First-principles data

| Crystal | Symmetry | System | Functional | Result | expt. |
|---|---|---|---|---|---|
| chalcopyrite InAgSe2 | - | - | r²SCAN | mean atomic volume 28.1 A^3/atom | volume 27.27 Å³/atom (diffraction) |
| AlZr2N MAX phase | - | compare: mixture | LDA | computed Eg (LDA) 0.00 eV | - |
| Nb4BeTe2Cl2 | I4/mmm | - | r2SCAN+rVV10 | ΔHf -0.79 eV per atom | - |
| AlNi20B14 | Fm-3m | - | r²SCAN | ΔHf -0.28 eV per atom | - |
| CrLi2O3 | P-1 | double counting: fixed, kelvin: 600 | PBEsol+DMFT at 600 K with a fixed double counting, paramagnetic | max. long-lived local moment mz (DMFT, PM phase) 1.9 μ_B; largest equal-time local moment along one axis in DMFT 2.33 μ_B | - |
| Sn2(PO4)Cl | Ama2 | - | r²SCAN | calculated density 4.28 g/cm³; signed distance to the hull of all other phases (positive above) -9 meV per atom; cohesive energy 4.66 eV per atom | - |
| V2K4O7 | C2/m | - | r2SCAN+U | mean atomic volume 17.4 A^3/atom | - |
| Sr6Sn2NF | Fm-3m | - | PBE | calculated density 4.57 g/cm³; signed distance to the hull of all other phases (positive above) -50 meV per atom; cohesive energy 3.41 eV per atom; total DOS at the Fermi energy 0.01 per eV per atom | - |